The (110) surface of Ni2PtCo (space group P4mm, no. 99) (7.4 Å film) was studied in optB88-vdW, where its magnetization M equals 0.86 μB per atom.
The (110) surface of K2Pd2CoS4 (space group Fmmm) (5.3 Å film) was studied in HISS, where its magnetization M equals 0.11 μB per atom.
The (10-10) surface of Co5Mo (space group P-62m, no. 189) (3.8 Å film) was studied in HSEsol, where its magnetization M equals 1.81 μB per atom.
The (100) surface of KNa2CrO4 (space group I-42m) (5.7 Å film) was studied in DFT-r2SCAN, where its magnetization M equals 0.12 μB per atom.
The (010) surface of CrLaSe3 (space group Pnma, no. 62) (5.9 Å film) was studied in SOGGA, where its magnetization M equals 0.60 μB per atom.
RhNi2Cr (space group P4/mmm, no. 123) was studied in DFT-PBEsol, where its magnetization M equals 0.35 μB per atom.
Within DFT-r2SCAN, the (10-10) surface of CoRuTa (space group P63/mmc, no. 194) (14.6 Å film) is found to have a magnetization M of 0.04 μB per atom.
Within DFT-r2SCAN, the (10-10) surface of CuCo2Ti3 (space group P-3m1, no. 164) (10.9 Å film) (remark: doubtful) is found to have a magnetization M of 0.15 μB per atom.
Fe3S4 (space group P63/m, no. 176) was studied in DFT-r2SCAN, where its magnetization M equals 1.51 μB per atom. In experiments on Fe3S4 (Fd-3m), the net moment is 0.534 μB/atom (at 5 K, from the saturation magnetisation, on a powder of microcrystals).
The (010) surface of MnGa2O4 (space group C2/m) (6.0 Å film) was studied in DFT-HSE06 (remark: not the ground state), where its magnetization M equals 0.71 μB per atom.
XA-type CoFe2Si was studied in DFT-PBEsol, where its magnetization M equals 1.21 μB per atom. In experiments on it, the saturation moment per atom is 1.3 μB (polycrystal, 1.8 K, SQUID magnetometry).
Zr2Mn3Ge4 (space group Fmmm) was studied in DFT (LDA), where its magnetization M equals 0.53 μB per atom.
Fe (space group P6/mmm, no. 191) was studied in DFT-r2SCAN, where its magnetization M equals 2.61 μB per atom. When Fe (bcc ferrite (α)) is measured, the saturation moment per atom is 2.22 μB.
Within DFT-PBEsol, LaCu2F6 (space group C2/m) is found to have a magnetization M of 0.11 μB per atom.
Co2Nb (space group P63/mmc, no. 194) was studied in DFT-r2SCAN, where its magnetization M equals 0.91 μB per atom.
Within DFT-PBEsol, Al2CoTeO8 (space group Cmmm, no. 65) is found to have a magnetization M of 0.08 μB per atom.
Within r2SCAN+rVV10, the (100) surface of FeCoPtNi (space group I-4m2) (5.5 Å film) is found to have a magnetization M of 1.60 μB per atom.
The (11-20) surface of OsCoF6 (space group R-3, no. 148) (5.2 Å film) was studied in DFT-HSE06, where its magnetization M equals 0.88 μB per atom.
fergusonite NbSmO4 was studied in DFT-HSE06, where its magnetization M equals 0.83 μB per atom.
The (100) surface of Cr5Al (space group Cmmm) (8.2 Å film) was studied in optB86b-vdW (remark: doubtful), where its magnetization M equals 0.35 μB per atom.
A free-standing 2D crystal of Ga2MnS4 (space group R3m, no. 160) (1 layer) was studied in rev-vdW-DF2, where its magnetization M equals 0.60 μB per atom.
Within BLYP, Al4Fe5Si (space group P4/mmm, no. 123) is found to have a magnetization M of 0.21 μB per atom.
Within DFT (LDA), the (100) surface of NiSr2O3Cl (space group P4/nmm, no. 129) (7.6 Å film) is found to have a magnetization M of 0.15 μB per atom.
PrMnSi (space group P4/nmm) was studied in HISS, where its magnetization M equals 2.26 μB per atom.
Mn3FeNi2 (space group P4/mmm) was studied in DFT-HSE06, where its magnetization M equals 2.17 μB per atom.
BiSmO2Br2 (space group P4mm, no. 99) was studied in DFT-HSE06, where its magnetization M equals 0.83 μB per atom.
The (010) surface of VNb2Se4 (space group C2/m, no. 12) (6.9 Å film) was studied in DFT-PBEsol (remark: not the ground state), where its magnetization M equals 0.37 μB per atom.
Within DFT-PBEsol, the (010) surface of AlMnSi (space group Pnma, no. 62) (4.5 Å film) (remark: doubtful) is found to have a magnetization M of 0.49 μB per atom.
Within DFT-PBEsol, the (110) surface of ZrNbMn2 (space group P4/mmm) (8.7 Å film) is found to have a magnetization M of 0.47 μB per atom.
The (101) surface of FePdOTe (space group P4/nmm, no. 129) (3.5 Å film) was studied in PBEsol+SOC (remark: doubtful: the cells may differ in a second way, such as a distortion that only some of them made, so their differences needn't come from the stated change), where its magnetization M equals 0.86 μB per atom.
A (010) thin film of Co3IrRu (about 7 Å thick (on the ordered crystal's own axes), with Rh for the outermost Co) was studied in DFT-r2SCAN, where its magnetization M equals 0.87 μB per atom.
The (110) surface of MnGaSi (space group I4/mmm) (8.3 Å film) was studied in DFT-PBEsol, where its magnetization M equals 0.39 μB per atom.